Ca2BiTaO6 [P4/mmm]
functional: SevenNet-0 (machine-learned potential)
remark: without LO-TO splitting
highest phonon wavenumber at q = 0 (without LO–TO splitting): 768 cm-1

InS [Pnnm], +1.2% biaxial strain in the (100) plane
functional: GGA-PBE
effective mass of electrons: 0.40 m0
experiment: unstrained InS (orthorhombic, Pnnm): electron mass = 0.4 m_e

PdSe [P4_2/m], biaxially strained by +3% in the (001) plane
functional: GGA-PBE
cell length a: 7.043 Å
cell parameter along the c axis: 6.800 Å
ρ_calc: 7.302 g/cm^3
avg. NN distance rNN: 2.485 Å
minimum distance from Pd to its nearest neighbors: 2.474 Å
longest center-to-vertex distance in the Pd coordination polyhedron: 2.534 Å
experiment: unstrained PdSe (B34, P42/m): a = 6.73, c = 6.91 Å; unstrained PdSe (P42/m): density = 7.8 g/cm³

gamma-CuBr
functional: GGA-PBEsol
cell length a: 5.611 Å
ρ_calc: 5.393 g/cm^3
avg. NN distance rNN: 2.430 Å
experiment: a = 5.69 Å (γ, 298 K), density = 5.169 g/cm³ (zincblende, single crystal, 300 K, X-ray density)

δ-HfN
functional: GGA-PBE
near-Fermi-level density of states (DOS, window half-width ≈ 0.2 eV): 0.314 states/eV per atom
average band velocity magnitude at EF: 10.63 10⁵ m/s
polycrystalline shear modulus in the Voigt-Reuss-Hill approximation: 158.2 GPa
isotropic Young's modulus in the Voigt–Reuss–Hill (VRH) scheme: 397.5 GPa
C11: 595.4 GPa
C12: 110.5 GPa
experiment: shear modulus = 202 GPa (cubic), Young's modulus = 411 GPa (rock salt), C11 = 679 GPa (rock salt), C12 = 119 GPa (rock salt)

ZrNbO4 [P4/mmm], +1.12% shear strain between [110] and [001]
functional: r²SCAN
near-Fermi-level density of states (DOS, window half-width ≈ 0.2 eV): 0.736 states/eV per atom

In5P4Sb [R3m], biaxially strained by -2% in the (0001) plane
functional: GGA-PBEsol
V/N: 26 Å3/atom

rock-salt ScS [Fm-3m]
functional: GGA-PBE
ρ_calc: 3.592 g/cm^3
avg. NN distance rNN: 2.611 Å
cell length a: 5.222 Å
mean distance between the scandium site and the 6 closest atoms: 2.611 Å
experiment: density = 3.59 g/cm³ (pycnometry), a = 5.166 Å (diffraction)

Ga3AlPAs3 [Cm], biaxially strained by +1.6% in the (010) plane
functional: GLLB-SC
calculated direct band gap: 1.400 eV

SbNbO4 [Pna21], +1% biaxial strain in the (001) plane
functional: GGA-PBEsol
remark: without LO-TO splitting
highest phonon wavenumber at q = 0 (without LO–TO splitting): 878 cm-1

FeGeSi [Cmmm]
functional: GGA-PBEsol
near-Fermi-level density of states (DOS, window half-width ≈ 0.4 eV): 0.517 states/eV per atom
spin polarization around the Fermi energy: -29.81 %
maximum local spin moment: 1.054 μB

CoNiRhAl [I-4m2]
functional: PW91
net spin moment: 0.5 μ_B/atom

YSc2InN4 [I4/mmm], at the lattice parameters of YSc2GaN4
functional: r2SCAN+SOC
directionally averaged hole effective mass (harmonic mean): 0.598 m0

Ti3VO6 [R3]
functional: rev-vdW-DF2
remark: doubtful
near-Fermi-level density of states (DOS, window half-width ≈ 0.2 eV): 0.281 states/eV per atom
spin polarization around the Fermi energy: -52.11 %

Hg4SSe3 [P3m1], biaxially strained by -2.4% in the (0001) plane
functional: Stillinger-Weber (force field)
strain-induced change in total energy: 9.373 meV per atom
mean in-plane stress (negative in compression): -2.333 GPa

Mn2CuAgIn8 [P422]
functional: revTPSS
remark: doubtful: it includes the strain energy of another functional's geometry
ΔEf: 0.0 eV per atom